First-principles data

- monoclinic Ge₂Bi₂Te₅ in Cm, No. 8, [100] axis strained uniaxially by +1.5%: PET-MAD-S 1.6 (machine-learned potential) cell volume per atom 33.7 Å³ per atom
- moncheite (PtTe₂): rev-vdW-DF2 cell volume per atom 25.1 Å³ per atom [measured: volume 24.43 Å³/atom (diffraction)]